First-principles data

Nb4Hf2Ge3C4 (space group P-6m2) by DFT-r2SCAN → volume 14.1 Å³ per atom
ReCl3 (0001) (space group R-3m) by the study of adsorption in HSE06+D4 (starting from r2SCAN+rVV10's structures) → adsorption energy of CO by HSE06+D4 -0.16 eV
GeAs (space group C2/m) by DFT-r2SCAN → density 4.91 g/cm³, energy above competing phases -13 meV/atom, cohesive energy 3.44 eV/atom [expt.: density = 5.37 g/cm³ (SiAs type, directly measured density)]
TaSn2 (space group Fddd) by DFT-PBEsol → volume 21.9 Å³ per atom [expt.: volume = 22.04 Å³/atom (diffraction)]
Sb3AsS4Br3Cl (space group P1) by the study of doping limits (r2SCAN+rVV10, against HSE06's band edges) → p-type doping limit above the valence-band top 0.84 eV
AlBePSe (space group P3m1) by r2SCAN+rVV10 → formation energy -0.79 eV per atom
ZnCdGe2O6 (space group R-3) by DFT-r2SCAN → volume 10.6 Å³ per atom
Al2Ir4Ta3Sb3 (space group Fmm2) by a fit to the RPA's screening (on r2SCAN's bands) → inverse range of the screening 1.39 Å⁻¹
SnSO4F2 (space group P21/c) by G0W0 with spin-orbit coupling → calculated band gap 6.08 eV
IrNb3 (space group P4/mmm) by DFT-r2SCAN → net magnetic moment 0.00 μB per atom
SnPb2Ni3 (space group P-3m1) by DFT-r2SCAN → net magnetic moment 0.00 μB per atom
BeZn3O4 (space group I-42m) by DFT-HSE06 → calculated band gap 3.39 eV
Ti2PbO6 (space group P-31m) by r2SCAN+rVV10 → shear modulus 89 GPa, Young's modulus 231 GPa
chalcopyrite ZnSiN2 (110) by DFT-r2SCAN → ionization potential 6.08 eV
Ga2RuSb6 (space group P-1) by r2SCAN+rVV10 → density 6.85 g/cm³, energy above competing phases 84 meV/atom, cohesive energy 3.39 eV/atom
Au6W9Si16 (001) (space group I4/mmm), alternative termination by DFT-r2SCAN → work function 4.93 eV
AgZr2H3 (001) (space group P4/nmm) by DFT-r2SCAN → surface energy 1.28 J/m²
ZnBa2O2Cl2 (space group Cmce) by DFT-r2SCAN → formation energy -2.56 eV per atom
AlNiCu2 (110) (space group F-43m), slab: large by DFT-r2SCAN → adsorption energy of H by r2SCAN -0.56 eV, adsorption energy of CH3 by r2SCAN 0.68 eV, adsorption energy of H less that of CH3 by r2SCAN -1.24 eV
PbSiTeO6 (space group P312) by DFT-r2SCAN → shear modulus 60 GPa, Young's modulus 155 GPa
Hf3GaN2 (space group P63/mmc) by DFT-r2SCAN → energy of the cheapest swap of two unlike atoms 3.34 eV
Al6Mg9Na8SiP16 (space group P1) by DFT-r2SCAN → shear modulus 30 GPa, Young's modulus 73 GPa
U(HPO3)2 (space group P-3m1) by DFT-HSE06 → calculated band gap 3.30 eV
PaRbO3 (space group Pm-3m) by DFT-HSE06 → calculated band gap 4.97 eV